Calculated properties

formula, symmetry, system, experiment, functional, remark, result
CdZnS2, P-4m2, +0.8% uniaxial strain along [001], -, Stillinger-Weber (force field), -, "energy relative to the unstrained cell 0.336 meV/atom; uniaxial stress, positive in tension 0.610 GPa"
triclinic Cr2MnSe4, No. 2, "-3% biaxial strain in the (001) plane, other dimensions held", -, LDA, -, magnetic moment 0.0 μB/atom
rhombohedral Hg3BeTeS3, No. 160, -, -, r²SCAN, -, hole mass (harmonic mean over directions) 0.860 m_e; highest zone-centre vibration of the computed cell 507.0 cm⁻¹; energy of mixing from BeHg3Te4 and BeHg3S4 in the P-43m structure 19.20 meV/atom
monoclinic Ag3As11, No. 8, -, -, PET-OMat-S (machine-learned potential), -, volume 26 Å³/atom
tetragonal Ga2Mn2YC, No. 123, -3% uniaxial strain along [100], -, HSE06, without LO-TO splitting, highest zone-center phonon 617 cm-1
chalcopyrite BeGeP2, -, -, -, HLE17, -, computed smallest direct gap 2.172 eV
Sn5SSe3Te, R3m, -, -, HSE12, -, computed smallest direct gap 0.392 eV
InN, -, +4.5% shear strain between [1-100] and [0001], "InN (F-43m): highest zone-centre phonon 457 cm⁻¹ (film, Raman scattering)", rev-vdW-DF2, without LO-TO splitting, highest zone-center phonon 557 cm-1